crystal; symmetry; system; functional; electron affinity [eV]; lab value
In2Ga2AlP5 (11-20); No. 160; 7.9 Å film; r2SCAN; 4.05; -
alpha-quartz-type BeF2 (0001); -; 8.7 Å film; r2SCAN; 2.16; -
ferroelectric orthorhombic HfO2 (010); -; 5.0 Å film; PBEsol; 3.79; HfO2 (phase not stated): electron affinity = 2.5 eV
WS2; P63/mmc; sheet, 3 layers; HSE06; 3.82; WS2 (R3m): electron affinity = 3.62 eV (film, 1 layer, inverse photoemission with UPS)
SnSiGe2 (11-20); No. 156; 6.2 Å film, hydrogen-capped; LDA; 3.07; -
GeCSi6 (010); No. 8; 3.7 Å film; PBEsol; 4.41; -
ZrTiO4 (100); No. 31; 7.9 Å film; PBE; 3.54; -
Tl2As2TiS6 (10-10); No. 147; 5.7 Å film; r2SCAN; 3.93; -
Ga2SeS; -; two-dimensional crystal; HSE03; 3.70; -
ZnGePAs (11-20); No. 160; 3.9 Å film; LDA; 4.42; -
half-Heusler ScPdSb (110); -; 8.9 Å film; BLYP; 3.47; -
rutile SnO2 (110); No. 136; 6.8 Å film; HSE06@PBE; 6.47; SnO2 (P42/mnm): electron affinity = 4.8 eV